When tetragonal Ba₂CuO₄Sc (P4/mmm, no. 123) is calculated with r2SCAN0 (remark: without LO-TO splitting), the highest optical phonon frequency at Γ is 694 cm⁻¹. When triclinic LuMoO₄ (P1̄, no. 2) is calculated with r2SCAN0 (remark: without LO-TO splitting), the highest optical phonon frequency at Γ is 880 cm⁻¹. We ran r2SCAN+U on CuMoO4-III (P-1) (remark: without LO-TO splitting) and found that its highest optical phonon frequency at Γ is 890 cm⁻¹. When NdAsO4 (I41/a) is calculated with r2SCAN meta-GGA (remark: without LO-TO splitting), the highest optical phonon frequency at Γ is 833 cm⁻¹. When rhombohedral Ag₇F₃₁Hf₆ (R3̄, no. 148) is calculated with r2SCAN0 (remark: without LO-TO splitting), the highest optical phonon frequency at Γ is 603 cm⁻¹. When tetragonal GeHg₂P₄Si (I4̄, no. 82) is calculated with r2SCANh (remark: without LO-TO splitting), the highest optical phonon frequency at Γ is 469 cm⁻¹. We ran HSEsol on defect chalcopyrite cadmium gallium telluride (I4̄, no. 82) (remark: without LO-TO splitting) and found that its highest optical phonon frequency at Γ is 223 cm⁻¹. In the lab, it shows a highest zone-centre phonon of 234 cm⁻¹ (Raman scattering). When orthorhombic Ba₂O₅Sc₂ (Pbam, no. 55) is calculated with PBE0 (remark: without LO-TO splitting), the highest optical phonon frequency at Γ is 733 cm⁻¹. We ran r2SCAN+U on monoclinic O₅TaW (C2/c, no. 15) (remark: without LO-TO splitting) and found that its highest optical phonon frequency at Γ is 956 cm⁻¹. We ran r2SCAN meta-GGA on monoclinic CdTe₃Zn₂ (Cc, no. 9) (remark: without LO-TO splitting) and found that its highest optical phonon frequency at Γ is 178 cm⁻¹. We ran r2SCANh on tetragonal O₆RaSrZr₂ (P4/mmm, no. 123) (remark: without LO-TO splitting) and found that its highest optical phonon frequency at Γ is 761 cm⁻¹. When sodalite-type tetracalcium trialuminate is calculated with r2SCAN meta-GGA (remark: without LO-TO splitting), the highest optical phonon frequency at Γ is 868 cm⁻¹. When chalcopyrite cadmium tin phosphide (I4̄2d, no. 122) is calculated with HSEsol (remark: without LO-TO splitting), the highest optical phonon frequency at Γ is 361 cm⁻¹. We ran r2SCAN meta-GGA on monoclinic Sr₂GeO₄ (strontium orthogermanate) (P2₁/c, no. 14) (remark: without LO-TO splitting) and found that its highest optical phonon frequency at Γ is 800 cm⁻¹. We ran r2SCAN meta-GGA on monoclinic CaF₄Mg (P2₁/c, no. 14) (remark: without LO-TO splitting) and found that its highest optical phonon frequency at Γ is 502 cm⁻¹. When Bi2Pt2O7 (Fd-3m) is calculated with r2SCANh (remark: without LO-TO splitting), the highest optical phonon frequency at Γ is 682 cm⁻¹. We ran r2SCAN meta-GGA on monoclinic HfO₆Si₂ (C2/c, no. 15) (remark: without LO-TO splitting) and found that its highest optical phonon frequency at Γ is 1114 cm⁻¹. When trigonal Li₂ZrN₂ (lithium zirconium nitride) (P3̄m1, no. 164) is calculated with r2SCAN meta-GGA (remark: without LO-TO splitting), the highest optical phonon frequency at Γ is 639 cm⁻¹. We ran r2SCAN meta-GGA on tetragonal BaO₅Y₂Zn (I4/mcm, no. 140) (remark: without LO-TO splitting) and found that its highest optical phonon frequency at Γ is 675 cm⁻¹. When Li2Mg3Si2 (R3m) is calculated with r2SCANh (remark: without LO-TO splitting), the highest optical phonon frequency at Γ is 403 cm⁻¹. We ran r2SCAN meta-GGA on rhombohedral GaO₄ScZn (R3m, no. 160) (remark: without LO-TO splitting) and found that its highest optical phonon frequency at Γ is 665 cm⁻¹. We ran r2SCAN meta-GGA on chalcopyrite zinc tin arsenide (remark: without LO-TO splitting) and found that its highest optical phonon frequency at Γ is 236 cm⁻¹. When monoclinic NaInW₂O₈ (sodium indium tungstate) (P2/c, no. 13) is calculated with r2SCAN meta-GGA (remark: without LO-TO splitting), the highest optical phonon frequency at Γ is 991 cm⁻¹. We ran r2SCAN meta-GGA on Sr4Ta2O9 (P-3c1) (remark: without LO-TO splitting) and found that its highest optical phonon frequency at Γ is 755 cm⁻¹.